With PBEsol ΔSCF, scaled to measurement, we obtain for Li<sub>2</sub>SrCaAl<sub>6</sub>N<sub>8</sub> (P4<sub>2</sub>/m) a predicted lowest Ce³⁺ 4f → 5d excitation energy of 2.20 eV.

With DFT (r2SCAN), we obtain for Rh5Cu (P4/mmm) a formation energy of 0.04 eV per atom.

Calculations on Ga14Se19 (C2) with r2SCAN+rVV10 yield a formation energy of -0.65 eV per atom.

Calculations on Li<sub>2</sub>CdSe<sub>2</sub> (P4<sub>2</sub>/nmc) with r2SCAN+rVV10 yield a density ρ of 4.27 g/cc, an E<sub>hull</sub> (compound itself excluded from the hull) of 55 meV atom⁻¹ and an atomization energy per atom of 3.08 eV per atom.

Calculations on cinnabar mercuric telluride (P3<sub>1</sub>21) with G0W0 with spin-orbit coupling yield a calculated energy band gap of 0.94 eV. Measurements on HgTe (phase not stated) find a band gap of 0.0 eV (zero-gap material).

With hybrid DFT (HSE06), we obtain for FeSc2S4 (Fd-3m) a calculated lowest direct bandgap of 2.20 eV.

Calculations on NbO2(NO3) (C2/c) with hybrid DFT (HSE06) yield a calculated energy band gap of 2.83 eV.

With DFT (r2SCAN), we obtain for Sr<sub>10</sub>GaGe<sub>5</sub> (I422) a formation energy of -0.60 eV per atom.

Calculations on CaCoC<sub>2</sub> (Amm2) with DFT (r2SCAN) yield a magnetic moment per atom of 0.00 μB/atom.

Calculations on WMnIr<sub>6</sub> (P-6m2) with DFT (r2SCAN) yield a majority-minus-minority spin polarisation of the current of 0.00 %, a ħω_p (minimum over directions) of 3.29 eV, a maximum directional plasma frequency ω<sub>p</sub>,max of 4.46 eV, a ρ<sub>0λ</sub> of 15.2 10⁻¹⁶ Ω m², a ρλ along the best axis of 10.5 10⁻¹⁶ Ω m² and a ρ<sub>0λ</sub> along the worst transport axis of 19.6 10⁻¹⁶ Ω m².

Calculations on SrMn<sub>3</sub>(P<sub>2</sub>O<sub>7</sub>)<sub>2</sub> (P2<sub>1</sub>/c) with r2SCAN+U (remark: the magnetic order is undecided) yield a magnetic moment per atom of 0.23 μB/atom.

Calculations on the (101) AgAu<sub>2</sub>TaSe<sub>4</sub> surface (P-42m) with r2SCAN+rVV10 (remark: perhaps lowered by a distortion) yield a surface formation energy of 0.46 J/m^2.